Experimentally, unstrained Ag2ZnSiS4 (monoclinic, Pc) has a band gap of 3.28 eV (direct). DD-r2SCANH+SOC predicts that Ag2ZnSiS4 (space group Pc, monoclinic) (ε_biax = +1.5% in the (010) plane) has a calculated energy gap of 3.32 eV.
r2SCAN+D3(BJ)-ATM predicts that Cs2LiTlCl6 (space group Fm-3m, cubic) has a calculated energy gap of 2.06 eV.
HSE06 gives ordered Ba0.75Sr0.25 (space group P-6m2, hexagonal) a calculated energy gap of 0.00 eV.
In the lab, Si0.5Ge0.5 (alloy, amorphous) shows an optical gap of 1.45 eV (film, hydrogenated a-Si,Ge:H, about 50 at.% Ge, glow discharge, Tauc plot). TASK predicts that zinc-blende Si0.5Ge0.5 (+2.25% uniaxial strain parallel to [110]) has a calculated energy gap of 0.89 eV.
HISS predicts that FrInSe2 (space group R-3m, rhombohedral) has a calculated energy gap of 2.06 eV.
LDA predicts that ordered Cd0.25Hg0.75Te (space group R3m, rhombohedral) (P = 1 GPa) has a calculated energy gap of 0.00 eV.
When unstrained CdS (zincblende, F-43m) is measured, the band gap is 2.53 eV. HSE06 gives zinc-blende CdS (space group F-43m) (+1% uniaxial strain along [001]) a calculated energy gap of 1.88 eV.
r2SCAN+D3(BJ) gives As3PTe6 (space group Pm, monoclinic) (remark: doubtful: the gap is so narrow that the bands may be crossed or inverted) a calculated energy gap of 0.13 eV.
HSE06 gives RbAgHfF6 (space group P312) a calculated energy gap of 5.41 eV.
When CdTe (zinc blende, F-43m) is measured, the band gap is 1.5 eV. B3PW91 gives CdTe (space group P4_2/mnm, tetragonal) a calculated energy gap of 1.91 eV.
mTASK gives B3N2P (space group C222, orthorhombic) a calculated energy gap of 1.95 eV.
HSE06 gives CdZn5O6 (space group C222, orthorhombic) (lattice fixed to that of MgZn5O6) a calculated energy gap of 2.11 eV.
When unstrained AlSb (F-43m) is measured, the band gap is 1.6 eV (300 K). HSE06 gives AlSb (ε_biax = +1% in the (111) plane) a calculated energy gap of 1.66 eV.
HSE06 predicts that SnSi7 (space group Amm2) (+1.5% uniaxial strain along [001]) has a calculated energy gap of 0.67 eV.
HSE06+D3 gives NiO2 (space group P6_3mc, hexagonal) (ε_biax = +0.75% in the (0001) plane) a calculated energy gap of 2.56 eV.
vdW-DF gives CaMgAu2 (space group P4/mmm, tetragonal) a calculated energy gap of 0.00 eV.
HSE06 gives GeIBr (space group Pmn2_1, orthorhombic) a calculated energy gap of 2.25 eV.
HSE06 gives LaYRuPd (space group F-43m) a calculated energy gap of 0.00 eV.
HSE06 predicts that MgAlIn2 (space group I-4m2, tetragonal) (ε_biax = -3% in the (001) plane) has a calculated energy gap of 0.00 eV.
HSE06 predicts that vacancy-ordered double perovskite Rb2PtBr6 has a calculated energy gap of 2.40 eV.
Experiment gives unstrained CuSiO3 (dehydrated dioptase, R-3) a band gap of 3.52 eV (powder, 300 K, UV-VIS reflectance). HSE06+D3(BJ) gives CuSiO3 (space group Pmma, orthorhombic) (ε_biax = -1% in the (001) plane) (remark: not the ground state) a calculated energy gap of 3.81 eV.
HISS predicts that ScMnCuPt (space group F-43m, cubic) has a calculated energy gap of 0.00 eV.
HSE06 gives TaNi2As2 (space group P-3m1) a calculated energy gap of 0.00 eV.
HSE06 gives AlTe (space group Fm-3m, cubic) (+1.5% uniaxial strain parallel to [001]) a calculated energy gap of 0.00 eV.
HSE06 predicts that AuAlS2 (space group C2/c) (+0.75% biaxial strain in the (001) plane) has a calculated energy gap of 1.55 eV.
HSE06 gives BaFeRhP2 (space group I-4m2, tetragonal) (uniaxial [001] strain of +1%, laterally clamped) a calculated energy gap of 0.00 eV.
PBEsol gives W2MoSi (space group P42/mmc) (on the lattice of V2MoSi) a calculated energy gap of 0.00 eV.
HISS+SOC predicts that ordered Sn0.75Ge0.25O2 (space group R-3, rhombohedral) has a calculated energy gap of 3.74 eV.
LDA (VWN) predicts that TaZr3C2N2 (space group P-6m2, hexagonal) (lattice fixed to that of TaNb3C2N2) has a calculated energy gap of 0.00 eV.
In the lab, CaAlSi (P-6m2) shows a band gap of 0 eV (a metal, no gap). HSE06 predicts that CaAlSi (space group Cmcm, orthorhombic) has a calculated energy gap of 0.00 eV.
In the lab, unstrained AgAlO2 (Pna21) shows a band gap of 2.8 eV (powder). r2SCAN predicts that AgAlO2 (space group Pna21) (-1.2% biaxial strain in the (001) plane) has a calculated energy gap of 1.31 eV.
rMS-RPBEl predicts that Sr2PtZn (space group Amm2, orthorhombic) has a calculated energy gap of 0.00 eV.